crystal; space group; system; theory; theoretical band gap Eg [eV]; experimental value
ordered MoSe₀.₅S₁.₅; Cm; -; HSE06@PBE; 1.3; MoSe0.5S1.5 (alloy, P63/mmc): optical gap 1.79 eV (1 layer, photoluminescence)
GeSe; -; sheet; LDA (VWN); 1.1; -
SnGeBi₄Te₈; C2/m; two-dimensional crystal, 2 layers; r2SCAN+rVV10; 0.8; -
rutile HfO₂; P4₂/mnm; (001) face, 8.1 Å film; DFT (PBE); 3.2; bulk HfO2 (amorphous): band gap 5.7 eV (electron energy loss spectroscopy)